Compound & Symmetry & experiment & Functional & Atomic volume [Å³ per atom] \\
\hline
Sc5O2 & R-3m & - & DFT-r2SCAN & 16.7 \\
Ga$_{8}$Sn & I4/mmm, tetragonal & - & DFT-r2SCAN & 19.1 \\
Bi$_{2}$Te$_{3}$ & Pnma, orthorhombic & Bi2Te3 (R-3m): volume = 33.87 Å³/atom (diffraction) & HSE06+D3 & 32.0 \\
Yb(NO$_{3}$)$_{3}$ & P2$_{1}$/c, monoclinic & - & DFT-r2SCAN & 12.5 \\
Rb$_{3}$SrNb$_{4}$(PO$_{4}$)$_{8}$ & Cm, monoclinic & - & DFT-HSE06 & 15.9 \\
Co$_{16}$CuSi$_{15}$ & Fm-3m, cubic & - & DFT-r2SCAN & 10.5 \\
KTP-type KCr(PO$_{4}$)F & - & volume = 13.37 Å³/atom (diffraction) & r2SCAN+U & 13.3 \\
MgCd$_{2}$Te$_{2}$S & Cmc2$_{1}$, orthorhombic & - & r2SCAN+rVV10 & 30.3 \\
rock-salt PbS & - & volume = 25.86 Å³/atom (120 K, diffraction) & DFT-r2SCAN & 26.6 \\
HfIr$_{2}$ & I4$_{1}$/amd, tetragonal & - & DFT-r2SCAN & 16.0 \\
TiCu$_{6}$Zn & Pmm2, orthorhombic & - & r2SCAN+rVV10 & 12.2 \\
Zn$_{4}$TeS$_{3}$ & P-43m, cubic & - & DFT-r2SCAN & 21.7 \\
MgInGaTe$_{4}$ & I-4, tetragonal & - & DFT-r2SCAN & 34.2 \\
Fe$_{2}$MoAl & Fm-3m, cubic & - & DFT-r2SCAN & 13.0 \\
HfTaAs & Pnma, orthorhombic & - & DFT-r2SCAN & 17.8 \\
La$_{4}$Pt$_{2}$Bi & I-42d, tetragonal & - & DFT-r2SCAN & 30.8 \\